Compound, Space group, Functional, Remark, Volume [A^3/atom], experimental value
WCl₆, "R-3, rhombohedral", rev-vdW-DF2, has imaginary modes, 25.8, volume = 25.50 Å³/atom (diffraction)